Simulation summary

Task: estimate the LDA result for hexagonal CoCu [P-6m2, #187] (remark: doubtful: it includes the strain energy of another functional's geometry).
Answer: E_f 0.18 eV per atom

Task: estimate the PBE+D3(BJ) result for rhombohedral SnSTe [R3m, #160].
Answer: average volume per atom 25.6 Å³ per atom

Q: What does LDA give for La3NbO7 [Cmcm]?
A: The average volume per atom is 14.3 Å³ per atom.
Experiment gives it a volume of 15.01 Å³/atom (diffraction).

Task: estimate the CHGNet 0.3.0 (machine-learned potential) result for α-CsPbBr3 (+2% uniaxial strain along [110]) (remark: without LO-TO splitting).
Answer: highest-frequency Γ mode without LO–TO splitting 101 cm-1